First-principles data

1. K₅Mo₄AsO₁₆ (P-1): r2SCAN ε∞ (r2SCAN) 3.07
2. Na₂MgSnSe₄ (I-42m): r²SCAN+rVV10 shear modulus G 11 GPa, tensile modulus 29 GPa
3. YFe₂₄Ni₂₃ (Fmmm): PBEsol enthalpy of formation 0.00 eV/atom
4. AgFe(CO₃)(SeO₃) (R3), (0001)-oriented surface: r²SCAN+U+rVV10 (remark: may be polar) surface energy γ 0.55 J/m^2
5. boron nitride (BN) (P6₃mc): r²SCAN+rVV10, without spin-orbit coupling, averaged at 300 K, over all directions mean hole effective mass mh* 0.96 m₀
6. HfSi₂N₄ (P-3m1), (0001)-oriented surface: HSE06, as a correction to r²SCAN+rVV10 IP (HSE06, most stable facet) 7.07 eV, E_vac − EC (HSE06) 4.97 eV
7. Cr2GaN (P63/mmc): r2SCAN maximum local moment m_max 2.20 Bohr magnetons, μ0M 0.00 T, spin polarization ratio at the Fermi energy (absolute value) 0.00 %, energy of the lowest non-ferromagnetic order relative to the ferromagnetic state -158 meV per magnetic atom; vs measured: ordered moment 1.56 μB (for Cr, 6 K, neutron powder diffraction)
8. Zr₃In (Cmcm): r2SCAN ρ_calc 6.91 g/cm3, E_compound − E_competing phases 141 meV per atom, cohesion energy 5.02 eV/atom, DOS(EF) 1.02 per eV per atom
9. nitratine (NaNO3) (R-3c): r²SCAN+rVV10 enthalpy of formation -1.05 eV/atom; vs measured: formation enthalpy -466.68 kJ/mol (298 K)
10. Tl₄ScIn₃S₈ (Cc): r²SCAN+rVV10 net magnetization 0.00 Bohr magnetons per atom
11. LiNi₂Al (Fm-3m), (110)-oriented surface: r2SCAN surface energy γ 1.62 J/m^2
12. AgSn₄Se₅ (I4/m): r²SCAN+rVV10 atomic volume 25.1 Å^3/atom
13. Zr3AlC2 MAX phase (P63/mmc): r2SCAN bulk modulus K 150 GPa
14. HoPdGa₂ (Cmcm), (010)-oriented surface: r2SCAN surface energy γ 1.27 J/m^2
15. Pt2SnSi (P21/m): PBEsol shear modulus G 40 GPa, tensile modulus 111 GPa
16. CsIr₃O₆ (P6₃/mcm), spin-unpolarized: r2SCAN atomic volume 17.9 Å^3/atom
17. ilmenite-type ZnSiO3 (R-3), La on Zn's site: a hydrogen-like model (on r²SCAN's band mass) (remark: a hydrogen-like estimate) EC − ED for La (HSE06) 0.03 eV, depth of the deepest CTL from the closest band edge (HSE06 hybrid functional) 0.03 eV
18. AgTiF₇ (P2/c): HSE06 calculated lowest direct bandgap 2.96 eV, calculated band gap with SOC 2.78 eV
19. lanthanum lutetium oxide (LaLuO₃) (Pnma): an estimate of Ce³⁺'s light (r²SCAN+U ΔSCF and a learned potential's force constants, scaled to measurement) est. Ce(III) 5d-to-4f transition energy in emission 3.53 eV
20. SrCa₂Al₂N₄ (Cc): r2SCAN bulk modulus K 114 GPa
21. FeCrTeO₆ (P4₂nm): r²SCAN+U maximum local moment m_max 4.01 Bohr magnetons, μ0M 0.24 T, energy of the lowest non-ferromagnetic order relative to the ferromagnetic state -44 meV per magnetic atom
22. Nb2WO8 (Pmn21): r2SCAN bulk modulus K 158 GPa
23. MnFe₃N₄ (P-4m2): r2SCAN energy of the lowest non-ferromagnetic order relative to the ferromagnetic state -238 meV per magnetic atom
24. HfB₂O₅ (P2₁/c): PBE0 calculated lowest direct bandgap 7.20 eV, calculated band gap with SOC 7.07 eV, ρ_calc 6.87 g/cm3, E_compound − E_competing phases -21 meV per atom
25. Al₃Si₁₁C₁₀N₄ (P-4m2): PBEsol ρ_calc 3.27 g/cm3, E_compound − E_competing phases 42 meV per atom, DOS(EF) 0.06 per eV per atom
26. AlTaN₂ (P3m1): r2SCAN atomic volume 10.6 Å^3/atom
27. Li₂CuAl (Pmmm), (101)-oriented surface: PBEsol E_vac − EF 3.14 eV
28. FeGa (Pnma): r2SCAN (remark: the magnetic order is undecided) net magnetization 1.24 Bohr magnetons per atom
29. Zr₅In₇Al₅Sn₃ (F222): LDA calculated electronic band gap 0.00 eV
30. CaSmSi2 (Pmmn): r2SCAN enthalpy of formation -0.74 eV/atom
31. ZrGa₂ (Cmmm), (100)-oriented surface, slab: large: r2SCAN H adsorption energy (r2SCAN) -0.14 eV
32. Ni8CrNb15O48 (P1): r²SCAN+U (remark: the magnetic order is undecided) maximum local moment m_max 1.78 Bohr magnetons, μ0M 0.04 T, energy of the lowest non-ferromagnetic order relative to the ferromagnetic state -11 meV per magnetic atom